Calculations on orthorhombic AlB2N3 in Cmc21, No. 36 (under 16 GPa) with GGA-PBE yield a conduction-band effective mass of 0.86 m0. Experimentally, Mg2Ge (Fm-3m) has a bulk modulus of 54.6 GPa (single crystal, from measured single-crystal elastic constants). Calculations on antifluorite magnesium germanide in Fm-3m, No. 225 with GGA-PBE yield a bulk modulus K of 50 GPa. Calculations on H4FeMnO4 in P2/m with r2SCAN+rVV10 (remark: not the ground state) yield a largest single-site spin moment (m_max) of 4.275 μ_B. When W (Im-3m) is measured, a = 3.155 Å (bcc) and the density is 19.3 g/cm³ (cubic). Calculations on cubic W (tungsten) in Im-3m, No. 229 with GGA-PBEsol yield an a of 3.153 angstrom, a mass per unit volume of 19.48 g/cc and a mean nearest-neighbour distance of 2.730 angstrom. Calculations on monoclinic ordered Hf0.25Ti0.75O2 in Cm, No. 8 (+1.2% isotropic strain within the (001) plane) with HSE yield a theoretical minimum vertical band gap of 4.037 eV. With LDA, we obtain for hexagonal ordered W0.25Mo0.75S2 in P-6m2, No. 187 a conduction-band effective mass of 0.60 m0. Calculations on hexagonal TaWS4 in P-6m2, No. 187 with r2SCAN+rVV10 yield a density of states within about 0.2 eV of the Fermi energy of 0.374 states/eV per atom. With GGA-PBEsol, we obtain for Ag3LiZn2S4 in Imm2 (at 5 GPa) a mass per unit volume of 5.694 g/cc, a mean nearest-neighbour distance of 2.345 angstrom and a mean first-shell distance at the Ag site of 2.981 angstrom. With rev-vdW-DF2, we obtain for trigonal ordered MoSe0.25Te1.75 in P3m1, No. 156 (under uniaxial strain of +0.5% in the [1-100] direction) a mh* (harmonic average over directions) of 1.424 m0, a strain energy of 0.202 meV per atom and a uniaxial normal stress (compression negative) of 0.578 GPa. With r²SCAN, we obtain for orthorhombic MgAl3 in Cmmm, No. 65 (+3% biaxial strain in (001), no Poisson relaxation) (remark: doubtful) a strain energy of 14.88 meV per atom. With rev-vdW-DF2, we obtain for MoSeO6 in Pmn21 (remark: doubtful) a density of states within about 0.4 eV of the Fermi energy of 0.180 states/eV per atom. With MACE-MPA-0 (machine-learned potential), we obtain for rhombohedral GaAlPSb in R3m, No. 160 (+2% isotropic strain within the (0001) plane) (remark: without LO-TO splitting) a highest-frequency Γ mode without LO–TO splitting of 342 cm^-1. Calculations on tetragonal ordered Mg0.5Zn0.5Cu3 in P4/mmm, No. 123 with PET-OMAD-S (machine-learned potential) yield a lowest Γ-point phonon frequency excluding acoustic modes (imaginary reported as negative) of 121.9 cm^-1. Calculations on tetragonal FePt2Ni in P4/mmm, No. 123 with GGA-PBE yield a density of states within about 0.2 eV of the Fermi energy of 0.812 states/eV per atom, a mean Fermi speed of 3.601 10⁵ m/s, a DOS spin polarization near EF of -54.46 % and a largest single-site spin moment (m_max) of 3.144 μ_B. Calculations on orthorhombic ordered In0.25Al0.75Sb in Pmm2, No. 25 (-1.5% isotropic strain within the (100) plane) with GGA-PBE yield a theoretical minimum vertical band gap of 0.811 eV. Calculations on rhombohedral CdZnSi2O6 in R3, No. 146 (+3% isotropic strain within the (0001) plane) with r²SCAN yield a conduction-band effective mass of 0.31 m0.